Simulation summary

Q: What does r²SCAN give for scheelite-type YAsO4?
A: The share of the positive part of the expansion at 300 K that modes with a negative Grüneisen parameter cancel, by r2SCAN is 0.00 % and the mean linear thermal expansion at 300 K in the full quasi-harmonic approximation by r2SCAN is 7.0 10⁻⁶/K.

Task: estimate the r²SCAN result for LaAgSe2 [P21/c].
Answer: computed least direct gap 1.42 eV

Task: estimate the HSE result for TlYS2 [P63/mmc].
Answer: computed least direct gap 3.15 eV and computed band gap with spin-orbit coupling 1.86 eV

Q: What does r²SCAN give for Ga3Al5O12 [Pm] (temperature: 300)?
A: The lattice thermal conductivity in its best direction at 300 K by the Boltzmann equation in r2SCAN is 33.02 W/(m K), the mean lattice thermal conductivity with one isotope of each element at 300 K by the Boltzmann equation in r2SCAN is 22.18 W/(m K), the share of the heat-carrying phonons' scattering that is by four-phonon collisions at 300 K by the Boltzmann equation in r2SCAN is 2.8 %, the free path beyond which half of the heat is carried at 300 K by the Boltzmann equation in r2SCAN is 72.1 nm, the lattice thermal conductivity along a at 300 K by the Boltzmann equation in r2SCAN is 13.96 W/(m K) and the lattice thermal conductivity along b at 300 K by the Boltzmann equation in r2SCAN is 33.02 W/(m K).

Task: estimate the r2SCAN+rVV10 result for a (201)-oriented surface of beta-BiI.
Answer: surface energy 0.18 J/m²

Task: estimate the r²SCAN result for InCl [Cmcm].
Answer: shear modulus 7 GPa and Young's modulus 19 GPa

Q: What does r2SCAN+rVV10 give for Hg2CdZnTe4 [P-42m]?
A: The computed band gap is 0.41 eV.

Task: estimate the r2SCAN+D4 result for GaSiSe [R-3m].
Answer: energy of formation -0.45 eV per atom

Task: estimate the r²SCAN result for rock-salt ZnO.
Answer: share of the positive part of the expansion at 300 K that modes with a negative Grüneisen parameter cancel, by r2SCAN 0.00 % and mean linear thermal expansion at 300 K in the full quasi-harmonic approximation by r2SCAN 15.1 10⁻⁶/K
As measured, ZnO (Fm-3m) has a linear thermal expansion coefficient of 15.9 10⁻⁶/K (nanostructure, 298 K, X-ray powder diffraction).

Task: estimate the r²SCAN result for PtAu4 [I4/mmm].
Answer: root-mean-square Fermi velocity 9.86 10⁵ m/s, plasma frequency along a 7.07 eV, plasma frequency along b 7.07 eV and plasma frequency along c 7.40 eV

Task: estimate the strained cells' levels (r2SCAN, without spin-orbit coupling) result for Ba2ZnN2 [I4/mmm] (temperature: 600, bands: hse06, carriers: electrons, doping: 19).
Answer: electrons' deformation potential 3.9 eV

Q: What does r²SCAN give for Ho6Ni2Ga [Immm]?
A: The bulk modulus is 64 GPa.

Task: estimate the r²SCAN result for Mg2Si2C2O3 [P-3m1].
Answer: energy of formation -1.88 eV per atom

Task: estimate the r2SCANh result for GaAl3O6 [R-3].
Answer: computed band gap 6.89 eV
When GaAl3O6 (alloy, R-3c) is measured, the band gap is 7.88 eV (film, XPS energy-loss onset).

Task: estimate the r2SCAN+U result for Mg2NiO3 [C2/m].
Answer: free path beyond which half of the heat is carried at 300 K by the Boltzmann equation in r2SCAN+U 87.4 nm and share of the heat-carrying phonons' scattering that is by four-phonon collisions at 300 K by the Boltzmann equation in r2SCAN+U 5.2 %

Task: estimate the r²SCAN result for TaOsZnAl [F-43m] (temperature: 300).
Answer: lattice thermal conductivity along c at 300 K by the Boltzmann equation in r2SCAN 5.67 W/(m K)

Task: estimate the r2SCAN+rVV10 result for Sr8HO7 [Fm-3m].
Answer: net moment 0.00 μB per atom

Task: estimate the r²SCAN result for a (131)-oriented surface of V3SiC [Cmcm].
Answer: surface energy 2.51 J/m²

Q: What does r²SCAN give for TaON [C2/m]?
A: The density is 8.68 g/cm³, the energy above competing phases is 44 meV/atom and the cohesive energy is 7.30 eV/atom.

Q: What does r²SCAN give for BaGeSi [Pnma]?
A: The net moment is 0.00 μB per atom.

Task: estimate the r²SCAN result for NaLi5Zn3S6 [P31m].
Answer: static permittivity 10.1

Task: estimate the r2SCAN+rVV10 result for Cs2AgVSe4 [Fddd].
Answer: density 4.64 g/cm³, energy above competing phases -25 meV/atom and cohesive energy 3.61 eV/atom

Q: What does r²SCAN give for MgTiTaN3 [C2/m]?
A: The ratio of the second-greatest to the greatest of the three principal plasma energies is 0.95, the share of sunlight that a flat surface absorbs is 43 %, the transmittance of daylight through a film 200 nm thick is 0.00 %, the plasmonic quality −ε1/ε2 at 555 nm is 0.72, the reflectance at 555 nm is 45 % and the contrast of the reflectance between polarisations at 555 nm is 33 points.

Q: What does r2SCAN+rVV10 give for Ra6Pt2TlBi [Pmc21]?
A: The density is 7.99 g/cm³, the energy above competing phases is 26 meV/atom, the cohesive energy is 3.38 eV/atom and the states at Fermi level is 0.37 per eV per atom.

Task: estimate the r²SCAN result for AgCuNiO4 [P2/m].
Answer: bulk modulus 64 GPa

Q: What does r²SCAN give for a (311)-oriented surface of MgCo2O4 [Fd-3m] (spin polarisation off) (remark: may be polar)?
A: The surface energy is 2.30 J/m².

Task: estimate the r²SCAN result for YAu2Si2 [P4/nmm].
Answer: density 9.64 g/cm³, energy above competing phases 61 meV/atom, cohesive energy 4.59 eV/atom and states at Fermi level 0.28 per eV per atom

Q: What does HSE give for BaAgScTe3 [Cmcm]?
A: The computed band gap is 1.09 eV.

Q: What does r2SCAN+D4 give for Li4Cd2P2Se [P-3m1]?
A: The shear modulus is 33 GPa and the Young's modulus is 81 GPa.

Q: What does r2SCAN+U give for SrW2O6 [Pbcn]?
A: The bulk modulus is 124 GPa.

Q: What does r2SCAN+U give for RhVO4 [Cmcm]?
A: The shear modulus is 56 GPa and the Young's modulus is 142 GPa.

Q: What does r²SCAN give for MgOsB2 [Pnma]?
A: The net moment is 0.00 μB per atom.